When GdVO4 (I41/amd) is measured, the bulk modulus is 114.6 GPa (powder, ultrasonic measurements). At the r2SCAN level, GdVO4 (I41/a) shows a band gap pressure coefficient of 4.9 meV/GPa, a calculated slope of E_g versus the natural logarithm of volume of -0.74 eV, a calculated slope of the minimum direct gap vs. ln(V/V_0) of -0.74 eV, a d ln M/d ln V of 0.02 and a modulus of hydrostatic compression of 151 GPa. According to r2SCAN, ZnMo2O7 (P2_1) has a band gap pressure coefficient of -123 meV/GPa, a calculated slope of E_g versus the natural logarithm of volume of 1.62 eV, a calculated slope of the minimum direct gap vs. ln(V/V_0) of 1.43 eV and a modulus of hydrostatic compression of 13.1 GPa. According to r2SCAN, CaIn2F8 (C2/m) has a band gap pressure coefficient of 55.6 meV/GPa, a calculated slope of E_g versus the natural logarithm of volume of -5.91 eV, a calculated slope of the minimum direct gap vs. ln(V/V_0) of -5.67 eV and a modulus of hydrostatic compression of 106 GPa. At the r2SCAN level, TiGe2O6 (C2/c) shows a band gap pressure coefficient of 16.4 meV/GPa, a calculated slope of E_g versus the natural logarithm of volume of -1.56 eV, a calculated slope of the minimum direct gap vs. ln(V/V_0) of -2.03 eV and a modulus of hydrostatic compression of 95.4 GPa. According to r2SCAN, SrAg(SO4)2 (P-1) has a band gap pressure coefficient of -7.2 meV/GPa, a calculated slope of E_g versus the natural logarithm of volume of 0.38 eV, a calculated slope of the minimum direct gap vs. ln(V/V_0) of 0.17 eV, a d ln M/d ln V of -0.02 and a modulus of hydrostatic compression of 52.5 GPa. According to r2SCAN, α-BaHf(PO4)2 has a band gap pressure coefficient of 64.3 meV/GPa, a calculated slope of E_g versus the natural logarithm of volume of -3.49 eV and a modulus of hydrostatic compression of 54.3 GPa. At the r2SCAN+rVV10 level, Al3(PO4)2F3·7H2O (P-1) shows a band gap pressure coefficient of 115 meV/GPa, a calculated slope of E_g versus the natural logarithm of volume of -6.32 eV, a calculated slope of the minimum direct gap vs. ln(V/V_0) of -6.42 eV and a modulus of hydrostatic compression of 54.8 GPa. At the r2SCAN+rVV10 level, RbP5 (Pmc2_1) shows a band gap pressure coefficient of -27.6 meV/GPa, a calculated slope of E_g versus the natural logarithm of volume of 0.64 eV, a calculated slope of the minimum direct gap vs. ln(V/V_0) of -0.13 eV and a modulus of hydrostatic compression of 23.3 GPa. According to r2SCAN, potassium sulfite (P-3m1) has a band gap pressure coefficient of 28.0 meV/GPa, a calculated slope of E_g versus the natural logarithm of volume of -0.92 eV, a calculated slope of the minimum direct gap vs. ln(V/V_0) of -1.38 eV and a modulus of hydrostatic compression of 32.8 GPa. According to r2SCAN, Ti3Pt4Bi2Sb2 (I-42m) has a band gap pressure coefficient of 16.0 meV/GPa, a calculated slope of E_g versus the natural logarithm of volume of -1.99 eV, a calculated slope of the minimum direct gap vs. ln(V/V_0) of -1.47 eV and a modulus of hydrostatic compression of 124 GPa. According to r2SCAN, Ba3Sn2 (P43212) has a band gap pressure coefficient of 25.3 meV/GPa, a calculated slope of E_g versus the natural logarithm of volume of -0.70 eV, a calculated slope of the minimum direct gap vs. ln(V/V_0) of -0.73 eV and a modulus of hydrostatic compression of 27.8 GPa. At the r2SCAN level, Ba2Sc2O5 (Pnma) shows a band gap pressure coefficient of -9.3 meV/GPa, a calculated slope of E_g versus the natural logarithm of volume of 1.00 eV, a calculated slope of the minimum direct gap vs. ln(V/V_0) of 1.00 eV and a modulus of hydrostatic compression of 108 GPa.